First-principles data

hexagonal Gd3NiAlS7 (space group P6_3, no. 173)
functional: DFT-r2SCAN
upper limit of the phonon spectrum: 494 cm-1
frequency of the uppermost LO branch as q → 0: 493 cm-1
⟨ω_ph⟩: 207 cm-1
Debye temperature from the mean phonon frequency: 397 K
width of the widest forbidden frequency range between phonon bands: 71 cm-1
vibrational zero-point energy: 38.5 meV per atom

orthorhombic Y3WB7 (space group Cmcm, no. 63)
functional: DFT-r2SCAN
remark: has imaginary modes; may be too low, without LO-TO splitting
upper limit of the phonon spectrum: 766 cm-1

orthorhombic CaTi2O4 (space group Cmcm, no. 63)
functional: r2SCAN+U
upper limit of the phonon spectrum: 746 cm-1
frequency of the uppermost LO branch as q → 0: 738 cm-1
⟨ω_ph⟩: 358 cm-1
Debye temperature from the mean phonon frequency: 686 K
width of the widest forbidden frequency range between phonon bands: 0 cm-1
vibrational zero-point energy: 66.5 meV per atom

La3Pt4 (space group R-3)
functional: DFT-r2SCAN
upper limit of the phonon spectrum: 147 cm-1
⟨ω_ph⟩: 81 cm-1
Debye temperature from the mean phonon frequency: 155 K
width of the widest forbidden frequency range between phonon bands: 0 cm-1
vibrational zero-point energy: 15.0 meV per atom
constant-volume specific heat capacity at 298 K: 0.144 J g⁻¹ K⁻¹
lab value: Debye temperature = 178 K (with under 20% LaPt₂ impurity, from the heat capacity, on a polycrystal)

Chevrel-phase Mo3Se4
functional: DFT-r2SCAN
remark: may be too low, without LO-TO splitting
upper limit of the phonon spectrum: 299 cm-1

elpasolite-type Rb2NaAlF6
functional: DFT-r2SCAN
upper limit of the phonon spectrum: 633 cm-1
frequency of the uppermost LO branch as q → 0: 633 cm-1
⟨ω_ph⟩: 260 cm-1
Debye temperature from the mean phonon frequency: 498 K
width of the widest forbidden frequency range between phonon bands: 104 cm-1
vibrational zero-point energy: 48.3 meV per atom

CrB-type NbB
functional: DFT-r2SCAN
upper limit of the phonon spectrum: 661 cm-1
⟨ω_ph⟩: 397 cm-1
Debye temperature from the mean phonon frequency: 761 K
width of the widest forbidden frequency range between phonon bands: 161 cm-1
vibrational zero-point energy: 73.8 meV per atom
constant-volume specific heat capacity at 298 K: 0.351 J g⁻¹ K⁻¹
lab value: Debye temperature = 566 K (calorimetric, traces of Nb3B2, low-temperature specific heat)

triclinic CrNbF6 (space group P-1, no. 2)
functional: r2SCAN+U
upper limit of the phonon spectrum: 678 cm-1
frequency of the uppermost LO branch as q → 0: 678 cm-1
⟨ω_ph⟩: 272 cm-1
Debye temperature from the mean phonon frequency: 521 K
width of the widest forbidden frequency range between phonon bands: 41 cm-1
vibrational zero-point energy: 50.5 meV per atom

rhombohedral Rb2Ti(IO3)6 (space group R-3, no. 148)
functional: DFT-r2SCAN
upper limit of the phonon spectrum: 851 cm-1
⟨ω_ph⟩: 328 cm-1
Debye temperature from the mean phonon frequency: 629 K
width of the widest forbidden frequency range between phonon bands: 132 cm-1
vibrational zero-point energy: 61.0 meV per atom
constant-volume specific heat capacity at 298 K: 0.416 J g⁻¹ K⁻¹

LiTaO3 (space group P-1)
functional: DFT-r2SCAN
upper limit of the phonon spectrum: 808 cm-1
frequency of the uppermost LO branch as q → 0: 808 cm-1
⟨ω_ph⟩: 384 cm-1
Debye temperature from the mean phonon frequency: 736 K
width of the widest forbidden frequency range between phonon bands: 0 cm-1
vibrational zero-point energy: 71.3 meV per atom
lab value: LiTaO3 (R3c): Debye temperature = 452 K (diffraction, tantalum-rich crystal, X-ray Debye-Waller factor)

orthorhombic Ti3Rh5 (space group Pbam, no. 55)
functional: DFT-r2SCAN
upper limit of the phonon spectrum: 323 cm-1
⟨ω_ph⟩: 176 cm-1
Debye temperature from the mean phonon frequency: 337 K
width of the widest forbidden frequency range between phonon bands: 0 cm-1
vibrational zero-point energy: 32.7 meV per atom
constant-volume specific heat capacity at 298 K: 0.284 J g⁻¹ K⁻¹

perovskite-type RbNbO3 (space group Amm2, no. 38)
functional: DFT-r2SCAN
upper limit of the phonon spectrum: 872 cm-1
frequency of the uppermost LO branch as q → 0: 798 cm-1
⟨ω_ph⟩: 324 cm-1
Debye temperature from the mean phonon frequency: 622 K
width of the widest forbidden frequency range between phonon bands: 59 cm-1
vibrational zero-point energy: 60.3 meV per atom

rhombohedral ScFe6Ge4 (space group R-3m, no. 166)
functional: DFT-r2SCAN
upper limit of the phonon spectrum: 334 cm-1
⟨ω_ph⟩: 191 cm-1
Debye temperature from the mean phonon frequency: 367 K
width of the widest forbidden frequency range between phonon bands: 13 cm-1
vibrational zero-point energy: 35.6 meV per atom
constant-volume specific heat capacity at 298 K: 0.379 J g⁻¹ K⁻¹

Ba5(BO3)3F (space group Pnma)
functional: DFT-r2SCAN
upper limit of the phonon spectrum: 1311 cm-1
frequency of the uppermost LO branch as q → 0: 1311 cm-1
⟨ω_ph⟩: 400 cm-1
Debye temperature from the mean phonon frequency: 767 K
width of the widest forbidden frequency range between phonon bands: 285 cm-1
vibrational zero-point energy: 74.4 meV per atom

Sr2CuZn2P3 (space group P63/mmc)
functional: DFT-r2SCAN
upper limit of the phonon spectrum: 316 cm-1
frequency of the uppermost LO branch as q → 0: 309 cm-1
⟨ω_ph⟩: 177 cm-1
Debye temperature from the mean phonon frequency: 340 K
width of the widest forbidden frequency range between phonon bands: 0 cm-1
vibrational zero-point energy: 32.9 meV per atom

half-Heusler ErNiSb (space group F-43m, no. 216)
functional: DFT-r2SCAN
upper limit of the phonon spectrum: 195 cm-1
frequency of the uppermost LO branch as q → 0: 194 cm-1
⟨ω_ph⟩: 141 cm-1
Debye temperature from the mean phonon frequency: 271 K
width of the widest forbidden frequency range between phonon bands: 0 cm-1
vibrational zero-point energy: 26.2 meV per atom

orthorhombic MgTi2O5 (space group Cmcm, no. 63)
functional: DFT-r2SCAN
upper limit of the phonon spectrum: 1063 cm-1
frequency of the uppermost LO branch as q → 0: 1063 cm-1
⟨ω_ph⟩: 401 cm-1
Debye temperature from the mean phonon frequency: 770 K
width of the widest forbidden frequency range between phonon bands: 122 cm-1
vibrational zero-point energy: 74.6 meV per atom

monoclinic CrNbSe4S (space group P2_1/m, no. 11)
functional: r2SCAN+rVV10
upper limit of the phonon spectrum: 367 cm-1
⟨ω_ph⟩: 188 cm-1
Debye temperature from the mean phonon frequency: 360 K
width of the widest forbidden frequency range between phonon bands: 13 cm-1
vibrational zero-point energy: 34.9 meV per atom
constant-volume specific heat capacity at 298 K: 0.328 J g⁻¹ K⁻¹

tetragonal SrCa2SbN (space group P4/mmm, no. 123)
functional: DFT-r2SCAN
upper limit of the phonon spectrum: 471 cm-1
frequency of the uppermost LO branch as q → 0: 418 cm-1
⟨ω_ph⟩: 182 cm-1
Debye temperature from the mean phonon frequency: 349 K
width of the widest forbidden frequency range between phonon bands: 0 cm-1
vibrational zero-point energy: 33.9 meV per atom

orthorhombic Ba2CrO4 (space group Pnma, no. 62)
functional: r2SCAN+U
remark: has imaginary modes
upper limit of the phonon spectrum: 807 cm-1
frequency of the uppermost LO branch as q → 0: 807 cm-1

vacancy-ordered double perovskite Cs2PdI6
functional: r2SCAN+rVV10
remark: may be too low, without LO-TO splitting
upper limit of the phonon spectrum: 199 cm-1

triclinic PbBiO(PO4) (space group P-1, no. 2)
functional: DFT-r2SCAN
upper limit of the phonon spectrum: 1080 cm-1
frequency of the uppermost LO branch as q → 0: 1080 cm-1
⟨ω_ph⟩: 376 cm-1
Debye temperature from the mean phonon frequency: 722 K
width of the widest forbidden frequency range between phonon bands: 338 cm-1
vibrational zero-point energy: 70.0 meV per atom

hexagonal YNi5 (space group P6/mmm, no. 191)
functional: DFT-r2SCAN
upper limit of the phonon spectrum: 346 cm-1
⟨ω_ph⟩: 187 cm-1
Debye temperature from the mean phonon frequency: 358 K
width of the widest forbidden frequency range between phonon bands: 0 cm-1
vibrational zero-point energy: 34.7 meV per atom
constant-volume specific heat capacity at 298 K: 0.363 J g⁻¹ K⁻¹
lab value: Debye temperature = 449.8 K (Haucke compound, polycrystal, calorimetric, low-temperature calorimetry)

Na3Mg2P5O16 (space group P2/c)
functional: DFT-r2SCAN
upper limit of the phonon spectrum: 1316 cm-1
frequency of the uppermost LO branch as q → 0: 1316 cm-1
⟨ω_ph⟩: 492 cm-1
Debye temperature from the mean phonon frequency: 944 K
width of the widest forbidden frequency range between phonon bands: 123 cm-1
vibrational zero-point energy: 91.5 meV per atom